crystal, space group, case, method, remark, formation energy per atom [eV atom⁻¹], experimental value
silver aluminum gallium sulfide (Ag₃AlGa₂S₆), "P31m, trigonal", -, DFT (PBEsol), -, -0.53, -
KHTe, "P1, triclinic", -, DFT (PBEsol), -, -0.54, -
double perovskite cesium sodium lanthanum chloride, -, -, r2SCAN meta-GGA, -, -2.47, "formation enthalpy = -2391 kJ/mol (ideal cryolite (elpasolite), cubic, single crystal, 298 K, solution calorimetry with thermochemical cycle)"
intermetallic Ba₂RhPdGa, "P4/nmm, tetragonal", -, r2SCAN meta-GGA, -, -0.59, -
intermetallic AgAu₂Sn, "Cmc2₁, orthorhombic", -, AM05, doubtful: it includes the strain energy of another functional's geometry, 0.01, -
K₂SrZn₂SeS₃, "Cm, monoclinic", -, PBEsol+D3(BJ), doubtful: it includes the strain energy of another functional's geometry, -1.39, -
IrRuCo₂Ni₄Al₈, "Fmm2, orthorhombic", -, MS-B86bl, doubtful: it includes the strain energy of another functional's geometry, -0.72, -
Ba2Pt6SiAs, R-3m, -, DFT (PBEsol), -, -0.70, -
potassium sodium lithium phosphide (K₈Na₃LiP₄), "Imm2, orthorhombic", -, DFT (PBEsol), -, -0.29, -
ordered ScTe₀.₅Se₀.₅, "R3m, rhombohedral", -, r2SCAN meta-GGA, -, -1.59, -
iridium indium oxide (IrInO₄), "I4₁md, tetragonal", -, MACE-MPA-0 (machine-learned potential), -, -1.17, -
intermetallic NbRhPtPd, "I4̄m2, tetragonal", -, DFT-LDA, doubtful: it includes the strain energy of another functional's geometry, -0.56, -
intermetallic BaGaAl, "P6̄m2, hexagonal", -, DFT (PBEsol), -, -0.35, -
HfNAt, "Pmmn, orthorhombic", "isolated sheet, 1 layer", r2SCAN+rVV10, doubtful: it includes the strain energy of another functional's geometry, -1.68, -
intermetallic Ru₂Ni₃Al₅, "Cmmm, orthorhombic", -, DFT (PBEsol), -, -0.68, -
intermetallic YNi₂Zn, "Pmma, orthorhombic", -, HSE06 hybrid DFT, doubtful: it includes the strain energy of another functional's geometry, -0.38, -